We ran PBEsol+D3(BJ) on willemite-II N4Si3 and found that its calculated maximum bandgap in the neighbourhood of the Fermi energy is 3.869 eV and its calculated energy separation between the highest filled and lowest empty states is 3.869 eV. Measurements on N4Si3 (amorphous) find a band gap of 5.0 eV (stoichiometric).
We ran PBEsol on ordered Zn0.75Cd0.25SeO3 (P-1, #2) and found that its mean atomic volume is 11.8 Å³ per atom.
We ran r2SCAN on the (001) surface of MnP (Pnma, #62) (5.8 Å thick film) (remark: doubtful) and found that its electron work function is 5.06 eV.
We ran LDA on the (110) surface of ordered Zr0.5Ti0.5S (P4mm, #99) (7.4 Å thick film) and found that its electron work function is 3.54 eV.
We ran r2SCAN+D3(BJ)-ATM on 2H-GaCuO2 (P63/mmc) and found that its mean atomic volume is 10.8 Å³ per atom. Experiment gives GaCuO2 (R-3m) a volume of 11.32 Å³/atom (diffraction).
When Rb2MnS2 (Ibam) is calculated with HSE06 (remark: not the ground state), the calculated maximum bandgap in the neighbourhood of the Fermi energy is 2.833 eV, the calculated energy separation between the highest filled and lowest empty states is 2.833 eV and the maximum site-projected spin moment is 4.308 Bohr magnetons.
We ran PBE on the (001) surface of AgAs2 (Pnnm) (4.5 Å film) and found that its average nearest-neighbor distance is 2.505 angstrom, its height difference between the highest and lowest nuclei in the film is 2.801 angstrom and its minimum nearest-neighbour distance is 2.446 angstrom.
We ran r2SCAN+rVV10 on the (010) surface of NbAl (Cmmm) (19.3 Å film) and found that its D(E) averaged from about 0.2 eV below to about 0.2 eV above E_F is 0.428 states/eV per atom.
When an In-on-Ti substitution in ordered Hf0.25Zr0.5Ti0.25O2 (I-4, #82) (substitution level 1/4) is calculated with r2SCAN, the a-axis length is 5.056 angstrom, the c-axis length is 10.42 angstrom, the ⟨d_NN⟩ (dopant site, 4-fold coordination) is 2.057 angstrom and the relative change in mean atomic volume is 1.021 %.
We ran r2SCAN on a 2D slab of SSnTe (P3m1, #156) (5-layer stack) (remark: doubtful) and found that its electron work function is 5.71 eV.
When a Bi-on-Sn substitution in stannite Cu2Se4SnZn (substitution level 1/4) is calculated with r2SCAN, the calculated energy separation between the highest filled and lowest empty states is 0.000 eV.
We ran PBE on a Mo-on-Nb substitution in NbO5Ta (Pm, #6) (substitution level 1/4) and found that its a-axis length is 3.877 angstrom, its lattice constant b is 3.875 angstrom, its c-axis length is 6.829 angstrom, its ⟨d_NN⟩ (dopant site, 6-fold coordination) is 1.973 angstrom and its relative change in mean atomic volume is -0.318 %.
When neutral Te on the Cr site (6-fold site) in a sheet of Cr2SSeTe4V (periodic cell with 27 atoms) is calculated with PBEsol (remark: not the ground state; doubtful), the D(E) averaged from about 0.4 eV below to about 0.4 eV above E_F is 0.542 states/eV per atom, the spin polarization ratio near the Fermi energy is 4.90 %, the net μ_spin per cell is 4.968 Bohr magnetons and the maximum site-projected spin moment is 1.633 Bohr magnetons.
When the (10-10) surface of Fe2P-type GePt2 (P-62m, #189) (5.9 Å thick film) is calculated with PW91, the electron work function is 5.05 eV.
We ran HSEsol on neutral Cu on the Ga site (site 1 of 2) in ordered CuIn0.25Ga0.75O2 (C2/m, #12) (periodic cell with 32 atoms) (remark: doubtful) and found that its net μ_spin per cell is 2 Bohr magnetons.
When the (110) surface of α-LiFeO2-type InLiO2 (4.6 Å thick film) is calculated with r2SCAN, the average nearest-neighbor distance is 2.024 angstrom, the height difference between the highest and lowest nuclei in the film is 3.054 angstrom and the minimum nearest-neighbour distance is 1.965 angstrom.
We ran r2SCAN on C5Hf2Ta3 (C2/m, #12) and found that its a-axis length is 5.548 angstrom, its lattice constant b is 3.203 angstrom and its c-axis length is 13.21 angstrom.
We ran HSE06 on the (100) surface of α-cristobalite O2Si (5.1 Å thick film) and found that its ionization energy is 9.89 eV. Experiment gives O2Si (amorphous) an ionisation energy of 9.4 eV.
When neutral interstitial Sc in ordered ScIn0.5Al0.5O3 (R3, #146) (periodic cell with 40 atoms) is calculated with LDA (remark: doubtful), the net μ_spin per cell is 0.000 Bohr magnetons and the maximum site-projected spin moment is 0.000 Bohr magnetons.
When a neutral Bi vacancy in rhombohedral BiAlO3 (R3c) (40-atom cell, from the pure elements) is calculated with MACE-MPA-0 (machine-learned potential), the formation enthalpy is 4.48 eV.
When a 2D slab of O4Pb3Sn (Pm, #6) (thickness 1 layer) is calculated with PBE+D3(BJ), the average nearest-neighbor distance is 2.211 angstrom, the thickness between the outermost atoms is 2.782 angstrom, the a-axis length is 4.698 angstrom and the lattice constant b is 5.599 angstrom.
When AgCa (Cmcm, #63) is calculated with vdW-DF-C09, the mean atomic volume is 25.6 Å³ per atom. In the lab, it shows a volume of 27.05 Å³/atom (diffraction).
We ran PBEsol on the (10-10) surface of hcp Ru (P6_3/mmc, #194) (11.6 Å thick film) (remark: doubtful: it includes the strain energy of another functional's geometry) and found that its surface formation energy is 3.37 J/m2.
When CdHgBeZnS4 (Cm) is calculated with r2SCAN, the harmonic mean of the directional hole effective masses is 0.458 m0 and the alloy formation enthalpy from the P3m1 parent compounds CdHgZn2S4 and CdHgBe2S4 is -1.253 meV/atom.